Compound	Symmetry	Case	Theory	Result	lab value
LaH2F	P6/mmm	-1% uniaxial strain along [11-20]	SevenNet-l3i5+D3(BJ) (machine-learned potential)	E(ε) − E(0) 0.558 meV per atom; longitudinal stress in uniaxial tension (+) or compression (−) -1.106 GPa	-
wurtzite InSb	P63mc	started as Cmc21	SevenNet-0 (machine-learned potential)	V/N 37 Å³ per atom	InSb (F-43m): volume = 33.98 Å³/atom (diffraction)